First-principles data

Hf₂VO₆ [P3̄m1] by DFT-PBEsol -> lowest optical phonon at the zone centre (negative if imaginary) -91.89 cm⁻¹
PtCuAl [P3m1] by DFT-PBE -> volume 14.4 Å³/atom
NaAgNb₂O₆ [R3], P = 2 GPa by PET-MAD-S 1.6 (machine-learned potential) -> volume 11.9 Å³/atom
lanthanum orthochromite (LaCrO₃) [Pm3̄m] by DFT-PBE (remark: not the ground state) -> lattice constant a 3.898 Å, density 6.698 g/cm³, mean distance to the nearest neighbour 2.110 Å, shortest distance from Cr to another atom 1.949 Å; vs measured: a = 3.9 Å (diffraction); LaCrO3 (Pnma): density = 6.7 g/cm³
AlB₂N₃ [Amm2] by revPBE -> mean electron mass 0.53 m_e
Ge₂N₂O [Cmc2₁], +1% biaxial strain parallel to (001) by DFT (LDA) -> hole mass (harmonic mean over directions) 1.655 m_e, energy relative to the unstrained cell 1.365 meV/atom, mean in-plane stress, positive in tension 1.861 GPa
Mg₄SSeTe₂ [P4̄2m], +0.5% biaxial strain parallel to (001) by HSE06@PBE -> calculated band gap 2.58 eV
wurtzite ZnSe [P63mc] by PBE+D3(BJ) -> bulk modulus 63 GPa; vs measured: ZnSe (F-43m): bulk modulus = 62.5 GPa